Simulation summary

Task: estimate the r²SCAN result for a sheet of Sc2BiSbSe4Te2 (+1% biaxial strain in its plane) (remark: doubtful).
Answer: electron affinity χ 3.23 eV

Task: estimate the GGA-PBEsol result for ZnSiS3 in Cc (-1.5% uniaxial strain along [001]) (remark: doubtful).
Answer: direction-averaged hole mass mh (harmonic mean) 1.342 mₑ

Task: estimate the r2SCAN+D3(BJ) result for GaAl3P2Sb2 in P-4m2.
Answer: direction-averaged hole mass mh (harmonic mean) 0.245 mₑ, Voigt–Reuss–Hill shear modulus 40.82 GPa, Young's modulus (Voigt–Reuss–Hill average) 103.2 GPa, elastic stiffness constant C11 137.7 GPa and elastic stiffness constant C12 29.53 GPa

Q: What does GGA-PBEsol give for trigonal ordered In0.5Ga0.5P0.5As0.5 in P3m1, No. 156 (under biaxial strain of -0.5% in the (11-20) plane)?
A: The strain perpendicular to the (11-20) plane is 0.350 %.

Task: estimate the PBE+D3+SOC result for rhombohedral indium monotelluride in R3m, No. 160 (remark: doubtful: it includes the strain energy of another functional's geometry).
Answer: ΔHf -0.34 eV atom⁻¹
Experiment gives InTe (I4/mcm) a formation enthalpy of -71.2 kJ/mol (298.15 K, direct synthesis in a calorimetric bomb).

Task: estimate the r²SCAN result for orthorhombic S8 Ti2 V1 W1 in Cmm2, No. 35 (under biaxial strain of +1.2% in the (001) plane).
Answer: cell length a 8.293 Å, lattice parameter b 8.373 Å, c-axis lattice parameter 6.595 Å, mass per unit volume 4.257 g/cm³, mean NN distance 2.337 Å and minimum first-shell distance around Ti 2.352 Å

Q: What does r²SCAN give for Sn3Si in P3m1?
A: The DOS within ~0.2 eV of EF is 0.048 states/eV per atom.

Task: estimate the MACE-MPA-0 (machine-learned potential) result for monoclinic Al1 Ga2 O6 Sc1 in Cm, No. 8 (under biaxial strain of -1.5% in the (100) plane).
Answer: average volume per atom 10.6 Å^3/atom

Task: estimate the rev-vdW-DF2 result for MoSbI in P-6m2.
Answer: ΔHf 0.18 eV atom⁻¹

Task: estimate the r²SCAN result for hexagonal H1 Sc1 Te3 Zn2 in P-6m2, No. 187.
Answer: ΔHf -0.54 eV atom⁻¹

Q: What does PET-OMAD-S+D3(BJ) (machine-learned potential) give for hexagonal K1 O2 Y1 in P63/mmc, No. 194 (pressure: 1.5 GPa)?
A: The average volume per atom is 17.6 Å^3/atom.

Q: What does GGA-PBEsol give for tetragonal H6 Hg1 Pb2 in I4/mmm, No. 139 (remark: doubtful)?
A: The c-axis lattice parameter is 12.21 Å.